ordered Sn0.2Si0.8C (I-4m2) (-3% biaxial strain parallel to (100)) was studied in LDA, where its electron band mass equals 0.38 mₑ. BiCl3 (Pm-3m) (-2% biaxial strain in the (001) plane) was studied in PBEsol, where its density ρ equals 3.510 g/cm³, its avg. NN distance rNN equals 2.647 Å, its smallest first-neighbour distance of chlorine equals 2.632 Å, its maximum first-shell Cl–neighbour separation r_max equals 2.693 Å and its strain perpendicular to the (001) plane equals 0.263 %. Measurements on unstrained BiCl3 (phase not stated) find a density of 4.75 g/cm³ (298 K). TaNbO4 (Pmmm) (at 3 GPa) was studied in r2SCAN, where its a equals 2.869 Å, its unit-cell parameter b equals 6.979 Å, its c-axis lattice parameter equals 6.985 Å, its density ρ equals 8.023 g/cm³, its avg. NN distance rNN equals 1.996 Å and its smallest first-neighbour distance of oxygen equals 1.972 Å. CuPt-ordered In0.5Ga0.5P (under 0.5 GPa) was studied in PBEsol (remark: without LO-TO splitting), where its highest Γ-point phonon frequency equals 355 cm-1. When In0.5Ga0.5P (alloy, F-43m) at ambient pressure is measured, the highest zone-centre phonon is 372 cm⁻¹ (infrared transmission). Within PET-MAD-S 1.6 (machine-learned potential), In4PN3 (P-43m) is found to have a V/N of 18 Å³ per atom. PdNiSi2 (Pmn21) was studied in LDA, where its maximum first-shell Si–neighbour separation r_max equals 2.690 Å. Within GFN1-xTB (tight binding), TiSi7C8 (P3m1) is found to have a V/N of 11 Å³ per atom. Within RPBE, Sn2Ru (P42/mnm) is found to have a V/N of 25 Å³ per atom. Measurements on Sn2Ru (I4/mcm) find a volume of 19.37 Å³/atom (diffraction). Within LDA, ordered Sn0.5Ge0.5Se (Cm) is found to have a density ρ of 6.200 g/cm³, an avg. NN distance rNN of 2.736 Å, an a of 7.024 Å, a unit-cell parameter b of 4.027 Å, a c-axis lattice parameter of 7.012 Å and a lattice parameter β (conventional cell) of 109.4 °. Tl4AsF (R-3m) (+2% uniaxial strain parallel to [11-20]) was studied in PBE (remark: doubtful), where its density of electronic states g(E) within roughly 0.2 eV on either side of the Fermi level equals 0.374 states/eV per atom. Within PBEsol, Au10HfCa (P6/mmm) is found to have a V/N of 19 Å³ per atom. ordered AuCl0.5I0.5 (P3m1) was studied in PBEsol, where its density ρ equals 8.000 g/cm³, its c-axis lattice parameter equals 7.296 Å and its average distance from the Au site to its 4 nearest neighbors equals 2.665 Å.